formula	symmetry	case	theory	remark	result	lab value
Zr₂NiSi₂	C2/m	(010) surface, 5.8 Å film	r2SCAN	-	γ_surf 2.44 J/m²	-
FePt2Au	R-3m	(11-20) surface, 4.1 Å film	r2SCAN	-	density of electronic states g(E) within roughly 0.2 eV on either side of the Fermi level 0.641 states/eV per atom; spin polarisation in the vicinity of the Fermi level -36.95 %; largest on-site spin moment 3.339 Bohr magnetons	-
BiSb₂Te₄	R3̄m	-	BEEF-vdW	doubtful	density of electronic states g(E) within roughly 0.2 eV on either side of the Fermi level 0.521 states/eV per atom	-
SrAu₃	R3̄m	-	BLYP	-	density of electronic states g(E) within roughly 0.2 eV on either side of the Fermi level 0.302 states/eV per atom; ⟨v_F⟩ 8.016 10⁵ m/s	-
Sc₅Sb₄Se	Immm	(100) surface, 8.1 Å film	r2SCAN+SOC	-	density of electronic states g(E) within roughly 0.2 eV on either side of the Fermi level 0.482 states/eV per atom	-
Al8C3N4	R-3m	Br substituting for C (4-fold site), 1 in 9	r2SCAN+D3(BJ)	-	density of electronic states g(E) within roughly 0.4 eV on either side of the Fermi level 0.136 states/eV per atom	-
InSbSTe₂	P1	neutral antisite Sb on the S sublattice (6-fold site), 30-atom cell, from the pure elements	r2SCAN+D3(BJ)	-	E_form 1.45 eV	-
HfTi₅In₆	Immm	(001) surface, 12.6 Å film	HSE12	-	calculated electronic band gap 0.00 eV	-
Ag₄In₂B₂PSe₇	P1	far pair	HSE06	-	calculated width of the largest electronic gap close to E_F 1.144 eV; calculated energy gap between occupied and unoccupied states 0.201 eV	-
Na₃LiWO₅	P1̄	(100) surface, 10.4 Å film	r2SCAN+D3(BJ)	-	E_vac − E_CBM 0.54 eV	-
In₂PSb	P2₁/m	(010) surface, 11.0 Å film	WC	doubtful: it includes the strain energy of another functional's geometry	γ_surf 0.49 J/m²	-
RbZnP	P63/mmc	-	PBEsol+U	-	hole conductivity effective mass (directional harmonic mean) 0.193 m_e	-
CsFeF₄	Pbcm	Co incorporated on the Fe sublattice, 12.5% Co	HSEsol	not the ground state	calculated energy gap between occupied and unoccupied states 3.288 eV; total spin moment per cell 39 Bohr magnetons; largest on-site spin moment 4.224 Bohr magnetons	-
MgSc4Ag5	P4/mmm	-	PBEsol	-	ΔH_f -0.29 eV atom⁻¹	-
La₂PuB₆C₃	R3̄m	-	SOGGA	not the ground state	mean atomic volume 12.0 Å^3/atom	-
Sc4InAlN6	Pmm2	Pb substituting for In, 1 in 4	HSE06	-	substitutional energy 3.16 eV	-
FeBi₂F₈	C2/m	-	PBEsol	-	largest on-site spin moment 3.427 Bohr magnetons	-
YSc₄AlN₆	C2/m	(100) surface, 4.7 Å film	PBEsol	-	workfunction 3.15 eV	-
PbSnS₂	R3̄m	Sb incorporated on the Sn sublattice, 1 in 7	r2SCAN	doubtful	substitutional energy 1.27 eV	-
chalcopyrite MgSnSb₂	-	-	OFR2	-	calculated width of the largest electronic gap close to E_F 0.516 eV; calculated energy gap between occupied and unoccupied states 0.516 eV	-
cubic Hf₃N₄	I4̄3d	Ir incorporated on the Hf sublattice, 1 in 12	LDA	doubtful: the moment doesn't fit the electron count, so bands are partly filled on this k-mesh	calculated width of the largest electronic gap close to E_F 0.440 eV; calculated energy gap between occupied and unoccupied states 0.000 eV	undoped Hf3N4 (I-43d): band gap 1.8 eV (at an unstated temperature, by x-ray absorption and emission)
cinnabar CdTe	P3₁21	Ni incorporated on the Cd sublattice, 8.33% Ni	PBEsol	-	length of lattice vector a 4.493 Å; cell parameter along the c axis 10.08 Å; average distance from the dopant site to its 4 nearest neighbors 2.530 Å; atomic volume change ΔΩ/Ω_0 -3.334 %	-
W₄S₄TeSe₃	Cm	-	rev-vdW-DF2	-	ΔH_f -0.67 eV atom⁻¹	-
Y₂Pt₄Ge₃Si	P4̄m2	neutral Ge self-interstitial, 30-atom cell, from the pure elements	MACE-MPA-0 (machine-learned potential)	-	E_form 2.37 eV	-